DFT results

HfMoNSi (R3m, no. 160) was studied in PBEsol, where its energy of formation equals -0.7 eV/atom.

Within PBEsol, AgBSi (P6_3/mmc, no. 194) is found to have a volume of 14 Å³/atom.

AsCo4Sb3Zr4 (P-43m, no. 215) was studied in PET-OMat-S (machine-learned potential), where its shear modulus (Hill average) equals 80.85 GPa, its Young's modulus (Hill average) equals 201.8 GPa, its elastic constant C11 equals 267.9 GPa, its elastic constant C12 equals 66.50 GPa, its elastic constant C44 equals 69.79 GPa and its Poisson's ratio (Hill average) equals 0.248.

Within rSCAN, C2SiTa (P6_3mc, no. 186) is found to have a density of states within about 0.2 eV of the Fermi level of 0.337 states/eV per atom.

Within SevenNet-0 (machine-learned potential), LaCo2As2 (I4/mmm) (+1.5% biaxial strain in the (001) plane) is found to have an energy relative to the unstrained cell of 1.640 meV/atom and a mean in-plane stress, positive in tension of 1.186 GPa.

GeN4Si2 (P2_1/m, no. 11) (uniaxially strained by -0.8% along [010]) was studied in PBEsol, where its lattice constant a equals 7.755 Å, its lattice constant b equals 2.941 Å, its lattice constant c equals 7.786 Å, its density equals 3.978 g/cm³, its mean distance to the nearest neighbour equals 1.747 Å and its shortest distance from N to its first shell of neighbours equals 1.732 Å.

Within PBEsol, AuCu3-type In3Sc is found to have a volume of 22 Å³/atom. Experiment gives it a volume of 22.18 Å³/atom (diffraction).

Within SevenNet-0 (machine-learned potential), MnOsTi2 (Fm-3m, no. 225) is found to have a lowest optical phonon at the zone centre (negative if imaginary) of 102.6 cm⁻¹.

Within PET-OMAD-S (machine-learned potential), Ga2N4ScY (Cm, no. 8) (remark: without LO-TO splitting) is found to have a top optical phonon of 636 cm-1.

Within PBEsol, CrN (I4/mmm) (-1.5% biaxial strain in the (001) plane) is found to have a density of states within about 0.4 eV of the Fermi level of 0.771 states/eV per atom, a largest spin moment on one atom of 2.054 μB, an energy relative to the unstrained cell of 8.952 meV/atom and a mean in-plane stress, positive in tension of -11.39 GPa. Measurements on unstrained CrN (orthorhombic antiferromagnetic, Pnma) find an ordered moment of 2.36 μB (for Cr, neutron diffraction).

Within PBE, a sheet of ZnGeCl6 (on the lattice of ZnGeBr6) is found to have an ionization energy of 7.9 eV.

Within PBEsol, MgZn2SeTe2 (Imm2) is found to have a longest distance from Te to its first shell of neighbours of 2.757 Å.

Within CHGNet 0.3.0 (machine-learned potential), alpha-quartz SiO2 (P3221) is found to have an elastic Debye temperature of 542.2 K. Measurements on it find a Debye temperature of 586 K (quartz, single crystal).

Within PBEsol, ZrSiO4 (zirconium(IV) silicate) (F-43m, no. 216) (biaxially strained by -1% in the (110) plane) is found to have a computed band gap of 5.0 eV. Experimentally, unstrained ZrSiO4 (body-centred tetragonal, I41/amd) has a band gap of 6.5 eV (approximate).

CuNiRu (P3m1, no. 156) was studied in PET-OMat-S (machine-learned potential), where its elastic constant C44 equals 76.61 GPa, its Poisson's ratio (Hill average) equals 0.299, its longitudinal speed of sound in a polycrystal equals 5.659 km/s, its transverse speed of sound in a polycrystal equals 3.031 km/s and its elastic Debye temperature equals 436.0 K.

F4MoN2Si (Amm2, no. 38) was studied in LDA, where its computed smallest direct gap equals 2.136 eV.

AlBN2 (P-6m2, no. 187) was studied in rVV10 (remark: doubtful), where its hole mass (harmonic mean over directions) equals 1.860 m_e.

HfO9Pb3Ti2 (P4mm, no. 99) was studied in PBEsol, where its energy of formation equals -2.4 eV/atom.

spinel zinc manganese oxide (uniaxially strained by -2.4% along [001]) was studied in PBEsol (remark: not the ground state), where its mean transverse strain equals 0.703 %.

Within PBEsol, NiRu2 (Fm-3m, no. 225) is found to have a density of states within about 0.2 eV of the Fermi level of 1.618 states/eV per atom, a mean Fermi velocity of 3.519 10⁵ m/s, a Drude plasma energy (mean over directions) of 7.157 eV and a resistivity times mean free path, ρλ (mean over directions) of 4.328 10⁻¹⁶ Ω m².

Within r2SCAN, wolframite nickel tungsten oxide (uniaxially strained by -2.4% along [001]) (remark: doubtful) is found to have a hole mass (harmonic mean over directions) of 1.063 m_e.

Within PBEsol, AlInSb2 (P-4m2, no. 115) (biaxially strained by +1% in the (110) plane) is found to have a hole mass (harmonic mean over directions) of 0.065 m_e, an energy relative to the unstrained cell of 1.328 meV/atom and a mean in-plane stress, positive in tension of 0.666 GPa.

Within PBEsol, BrLa3Se4 (C2/m, no. 12) is found to have a mean distance from the La site to its first shell of neighbours of 3.127 Å.

Hf3Nb2Cr3N8 (Pm) was studied in PBEsol, where its mean distance from the Hf site to its 6 nearest neighbours equals 2.199 Å.

CHfNTa (P3m1, no. 156) was studied in PBE, where its resistivity times mean free path, ρλ (in the basal plane) equals 30.10 10⁻¹⁶ Ω m² and its resistivity times mean free path, ρλ (along c) equals 12.59 10⁻¹⁶ Ω m².

Within HSEsol, Cr2O6RbY (P4/mmm, no. 123) (uniaxially strained by -3.6% along [100]) is found to have a computed band gap of 0.0 eV.

Within MACE-MPA-0 (machine-learned potential), O6Si2Ti (C222, no. 21) is found to have a volume of 16 Å³/atom.

Within HSE03, a 2D sheet of Ge2SeSn2Te3 (remark: doubtful: the step to a band edge, which was taken from another method's bands, may not hold here) is found to have an ionization energy of 4.0 eV.

Within PBE, Na5LiF6 (C2/m) is found to have a lattice constant a of 16.92 Å, a lattice constant b of 3.254 Å, a lattice constant c of 5.643 Å, a density of 2.675 g/cm³, a mean distance to the nearest neighbour of 2.263 Å and a β of the conventional cell of 109.4 °.

Within PET-OMat-S (machine-learned potential), Mg4Se4SnTe (R3m, no. 160) is found to have an elastic constant C44 of 35.16 GPa, a Poisson's ratio (Hill average) of 0.244, a longitudinal speed of sound in a polycrystal of 4.566 km/s, a transverse speed of sound in a polycrystal of 2.656 km/s and an elastic Debye temperature of 306.9 K.

Within r2SCAN+rVV10, PbSSeSn (Amm2, no. 38) (-3% axial strain along [100] at fixed cross-section) is found to have an energy relative to the unstrained cell of 6.567 meV/atom and a uniaxial stress, positive in tension of -2.662 GPa.

wurtzite cadmium(II) selenide (P6_3mc, no. 186) was studied in PBEsol, where its volume equals 28 Å³/atom. Experiment gives it a volume of 28.05 Å³/atom (diffraction).